At the r²SCAN+U level, Mn2Si2O7 (Cm) shows an E_form of -2.57 eV/atom.

According to r²SCAN+rVV10, the thallium copper bromide TlCu₂Br₃ (Cc, monoclinic) has an E_form of -0.49 eV/atom.

At the GGA-PBE level, antiperovskite Fe₃ZnC shows an E_form of 0.00 eV/atom.

According to r²SCAN, TiGeO₄ (Cmmm, orthorhombic) has an E_form of -2.56 eV/atom.

At the r²SCAN level, intermetallic Cs₄Ag₃Au (P4/mmm, tetragonal) shows an E_form of -0.01 eV/atom.

At the r²SCAN+rVV10 level, IOF₃ (P2₁2₁2₁, orthorhombic) shows an E_form of -1.33 eV/atom.

According to r²SCAN+U, the lithium nickel oxide LiNiO₂ (Pmmn, orthorhombic) has an E_form of -1.50 eV/atom. Experiment gives LiNiO2 (R-3m) a formation enthalpy of -593.2 kJ/mol (powder, 298 K, high-temperature oxide melt drop solution calorimetry).

At the r²SCAN level, the actinium zirconium arsenide Ac₃ZrAs₅ (P6₃/m, hexagonal) shows an E_form of -1.47 eV/atom.

At the r²SCAN level, the potassium osmium oxide K₂OsO₄ (Amm2, orthorhombic) shows an E_form of -1.57 eV/atom.

At the r²SCAN+U+rVV10 level, Cs₆Fe₂Cl₅F₇ (P4/mmm, tetragonal) shows an E_form of -2.52 eV/atom.

According to r²SCAN, Rb₂Ba(O₂)₂ (I4̄2d, tetragonal) has an E_form of -1.53 eV/atom.

According to r²SCAN+rVV10, Sr₂Mn₃P₃F (P4/nmm, tetragonal) has an E_form of -1.57 eV/atom.